Computed values

CuSrTeO$_{6}$ [P-31c] (+2.4% biaxial strain in the (0001) plane) was studied in GGA-PBEsol, where its V/N equals 13.8 Å³ per atom.
Measurements on unstrained Mn5Si3 (P63/mcm) find a volume of 12.44 Å³/atom (diffraction). Within GGA-PBEsol, Mn5Si3 [P63/mcm] (-0.5% biaxial strain in the (0001) plane) is found to have a V/N of 10.8 Å³ per atom.
Within GFN1-xTB (tight binding), Al$_{2}$Ga$_{3}$P$_{4}$Sb [Imm2] (+3% biaxial strain in the (001) plane) is found to have a V/N of 23.5 Å³ per atom.
Co3Pd2Ni [Imma] was studied in r2SCAN meta-GGA, where its V/N equals 12.4 Å³ per atom.
Within r2SCAN meta-GGA, SnHf$_{3}$Cd$_{4}$O$_{12}$ [P-1] (-1.5% uniaxial strain along [001]) is found to have a V/N of 12.2 Å³ per atom.
Co$_{2}$CrGe [Fm-3m] (-4.5% biaxial strain in the (110) plane) was studied in DFT-LDA, where its V/N equals 10.5 Å³ per atom.
Within PET-OMAD-S (machine-learned potential), GaCdPd$_{10}$As$_{2}$ [Pmmm] (+0.5% biaxial strain in the (100) plane) is found to have a V/N of 15.5 Å³ per atom.
Experimentally, As (R-3m) has a volume of 21.30 Å³/atom (4 K, diffraction). Within HSE06 hybrid DFT, simple cubic arsenic is found to have a V/N of 19.5 Å³ per atom.
Within HSE06 hybrid DFT, Rb3SiTe3 [C2/m] is found to have a V/N of 42.0 Å³ per atom.
Mn2FePdNi2 [P3m1] was studied in GGA-PBEsol, where its V/N equals 12.2 Å³ per atom.
Within GGA-PBEsol, Li$_{4}$Y$_{3}$Ge$_{4}$ [Immm] is found to have a V/N of 18.2 Å³ per atom.
V2Ir3Cd [P4/mmm] was studied in PET-OMAD-S (machine-learned potential), where its V/N equals 14.4 Å³ per atom.
Within HSE06 hybrid DFT, RuNb$_{3}$ [Pm-3n] (+0.5% uniaxial strain along [111]) is found to have a V/N of 16.8 Å³ per atom.
AlHf$_{2}$N [R3m] was studied in PET-OMAD-S (machine-learned potential), where its V/N equals 15.5 Å³ per atom.
Zr$_{3}$HfS$_{6}$Se$_{2}$ [R-3m] was studied in MACE-MPA-0+D3(BJ) (machine-learned potential), where its V/N equals 23.2 Å³ per atom.
Sc2TaCo2 [Cmmm] was studied in GGA-PBEsol, where its V/N equals 16.7 Å³ per atom.